Within PBE+SOC, a sheet of GeBi2Te4 in R-3m (2 layers) is found to have an ionization potential of 4.8 eV.
The (11-20) surface of zinc germanium dinitride (ZnGeN2) in R3m, rhombohedral (slab thickness = 4.8 Å) was studied in GGA-PBE, where its ionization potential equals 5.6 eV.
Within HSE06@PBE, the (010) surface of SrSnS3 in Pnma, orthorhombic (slab thickness = 5.8 Å) is found to have an ionization potential of 6.8 eV.
The (10-10) surface of layered hexagonal aluminium nitride (slab thickness = 8.6 Å) was studied in HSE06@PBE, where its ionization potential equals 5.6 eV. In experiments on AlN (P63mc), the ionisation energy is 9.5 eV (air-exposed epitaxial film, unchanged after sputter and anneal, synchrotron ARUPS).
The (010) surface of In2GaAs2Sb in Imm2, orthorhombic (slab thickness = 13.1 Å) was studied in PBEsol+D3(BJ), where its ionization potential equals 4.5 eV.
The (11-20) surface of Ga2AlN3 in P3m1 (4.8 Å film) was studied in RPBE, where its ionization potential equals 5.3 eV.
The (11-20) surface of Cd3SeTe2 in P3m1, trigonal (slab thickness = 6.9 Å) was studied in GGA-PBE, where its ionization potential equals 5.4 eV.
A (010)-oriented film of cadmium orthostannate (Cd2SnO4) (~10 Å thick) was studied in AM05, where its ionization potential equals 5.8 eV.
The (10-10) surface of CdZnS2 in P63mc, hexagonal (slab thickness = 10.4 Å) was studied in GGA-PBE, where its ionization potential equals 5.7 eV.
The (010) surface of Al2In2BP5 in Cm, monoclinic (slab thickness = 7.7 Å) was studied in r²SCAN, where its ionization potential equals 5.6 eV.
The (110) surface of BTaO4 in I41/amd, tetragonal (slab thickness = 4.4 Å) was studied in GGA-PBE, where its ionization potential equals 8.0 eV.
The (110) surface of zinc-blende indium(III) antimonide (slab thickness = 11.4 Å) was studied in PBE+D2, where its ionization potential equals 4.5 eV. As measured, the (110) surface of InSb (F-43m) has an ionisation energy of 4.77 eV (single crystal, (110) face, photoelectric threshold).
A (0001) film of Si3N4 (about 7 Å thick, with As for the outermost N) was studied in revPBE+D3(BJ), where its ionization potential equals 5.2 eV.
Within RPBE, the (110) surface of zinc-blende CdTe in F-43m (4.7 Å film) is found to have an ionization potential of 5.3 eV. When it is measured, the ionisation energy is 5.8 eV ((110) face).
Within HSE06@PBE, the (010) surface of hafnium zirconate (HfZrO4) in Pmmn, orthorhombic (slab thickness = 7.1 Å) is found to have an ionization potential of 7.0 eV.
The (100) surface of alpha-cristobalite-like CO2 in P41212 (8.2 Å film) was studied in GGA-PBE, where its ionization potential equals 9.3 eV.
The (10-10) surface of wurtzite gallium(III) arsenide in P63mc, hexagonal (slab thickness = 14.0 Å) was studied in GGA-PBE, where its ionization potential equals 4.9 eV. Experiment gives GaAs (F-43m) an ionisation energy of 5.56 eV.
A 2D slab of CaBiS2F in P4/nmm, tetragonal (1-layer) was studied in PBE+D3(BJ), where its ionization potential equals 4.9 eV.
Within GGA-PBEsol, the (100) surface of matlockite-type PbFBr (slab thickness = 8.3 Å) is found to have an ionization potential of 6.4 eV.
Within GGA-PBE, the (11-20) surface of GaAlPSb in P3m1, trigonal (slab thickness = 4.1 Å) is found to have an ionization potential of 5.3 eV.
A 2D slab of ZrSnSe4 was studied in r²SCAN, where its ionization potential equals 6.2 eV.
The (11-20) surface of wurtzite indium(III) nitride (slab thickness = 5.4 Å) was studied in r²SCAN, where its ionization potential equals 5.3 eV.
The (010) surface of In2AlPAs2 in Cm, monoclinic (slab thickness = 8.4 Å) was studied in PBEsol+D3(BJ), where its ionization potential equals 5.2 eV.
Within GGA-PBE, the (001) surface of Ga2Al2GeO8 in C2/m, monoclinic (slab thickness = 7.6 Å) is found to have an ionization potential of 6.6 eV.